First-principles data

formula & symmetry & case & theory & calculated band gap [eV] & measured \\
\hline
cubic NiTe$_2$ & Pa$\bar{3}$ & keeping the PdTe$_2$ lattice & SCAN & 0.00 & unstrained NiTe2 (P-3m1): band gap 0 eV (a metal, no gap) \\
Sc10MnRu & P-1 & - & r2SCAN & 0.00 & - \\
rhombohedral Na$_5$InF$_8$ & R$\bar{3}$m & initial structure: R$\bar{3}$m & sX-LDA & 6.74 & - \\
BeCdSe2 & I-42d & - & WC & 1.68 & - \\